First-principles data

Q: What does MS1 give for Ti substituting for V in MgV2O6 [C2/m] (1 in 12)?
A: The net spin magnetization integrated over the cell is 1 μ_B and the largest atomic spin magnetic moment is 0.496 μ_B.

Q: What does HSE give for a (110) film of TiNb (~10 Å thick, outermost Nb replaced by Ga)?
A: The electronic density of states near the Fermi level (within about 0.2 eV) is 0.738 states/eV per atom.

Task: estimate the r²SCAN result for MnGa2S4 [R3m].
Answer: theoretical energy band gap 0.00 eV
In experiments on MnGa2S4 (I-4), the band gap is 3.75 eV (single crystal, along c, spectroscopic ellipsometry).

Task: estimate the LDA (VWN) result for the neutral point defect V_Ge in Mg3Rh3Ge [R-3m, rhombohedral] (28 atoms per supercell).
Answer: electronic density of states near the Fermi level (within about 0.4 eV) 0.305 states/eV per atom

Q: What does HSE give for an ordered CdS0.2Te0.8(010) slab [Cm, monoclinic] (film thickness 4.5 Å)?
A: The nearest-neighbor distance averaged over all atoms is 2.646 Å, the slab thickness between the outermost nuclei is 3.120 Å and the shortest nearest-neighbor distance is 2.463 Å.

Q: What does HSE12s give for Y7ScSi8 [C2/m, monoclinic] (dopants far apart)?
A: The electronic density of states near the Fermi level (within about 0.4 eV) is 0.432 states/eV per atom.

Q: What does r²SCAN give for the point defect In_Ti in C15 TiCr2 (on 1 of 8 sublattice sites)?
A: The lattice constant a is 6.829 Å, the average distance from the impurity site to the 16 nearest atoms is 2.886 Å and the relative change in volume per atom is 0.908 %.

Q: What does GGA-PBEsol give for the point defect O_N (next to 3 Zr) in Zr3Si3N8 [R3, rhombohedral] (on 1 of 16 sublattice sites)?
A: The substitutional energy is -1.74 eV.